formula	symmetry	case	expt.	theory	result
cubic Ca3CdS4	Pm-3m, cubic	-	-	r2SCAN meta-GGA	ΔE_f -2.01 eV atom⁻¹
trigonal Sb2Te	P-3m1, trigonal	-	-	r²SCAN+D4	ΔE_f -0.05 eV atom⁻¹
cubic GaGeIr	F-43m, cubic	-	-	r2SCAN meta-GGA	ΔE_f -0.30 eV atom⁻¹
tetragonal Cl4Cs2I2Pd	I4/mmm, tetragonal	(101) surface plane	-	r2SCAN meta-GGA	surface energy σ 0.11 J m⁻²
tetragonal Nb5O4	I4/m, tetragonal	(310) surface plane	-	DFT (PBEsol)	work function φ 4.17 eV
monoclinic As4F2Ge2S9	C2/m, monoclinic	-	-	HSE06+D3	ΔE_f -0.50 eV atom⁻¹
hexagonal GaNi3Zr2	P63/mmc, hexagonal	-	-	DFT (PBEsol)	compression modulus 168 GPa
monoclinic Al2Ge2O7	C2/c, monoclinic	-	volume = 11.39 Å³/atom (diffraction)	r2SCAN meta-GGA	V/N 11.5 Å³/atom
trigonal CsHf2N6Sc3	P-3m1, trigonal	-	-	r2SCAN meta-GGA	G-modulus 104 GPa; tensile modulus 259 GPa
ZnBeSiO4	I-4	-	-	HSE06 hybrid DFT	calculated band gap E_g 6.03 eV
monoclinic O6Rh3Y	C2/m, monoclinic	-	-	r2SCAN meta-GGA	V/N 12.4 Å³/atom
KPt2Hg4	P4/mmm	-	-	r2SCAN meta-GGA	compression modulus 45 GPa